Computed values

Cr-Cu-Al compound CrCuAl (#129); HSE12s; density of states within about 0.2 eV of the Fermi level 0.285 states/eV per atom
Zr-Ni-Sn compound Zr2Ni2Sn (#136); r²SCAN; volume 17 Å³ per atom [expt.: Zr2Ni2Sn (P4/mbm): volume 17.05 Å³/atom (diffraction)]
Ge5Se6 (#12); r2SCAN-L; density of states within about 0.4 eV of the Fermi level 0.450 states/eV per atom
W-Mo compound WMo6 (#139), Nb replacing Mo (Nb(Mo)) (site 3 of 3), 16.7% Nb-doped; r²SCAN; density of states within about 0.4 eV of the Fermi level 0.491 states/eV per atom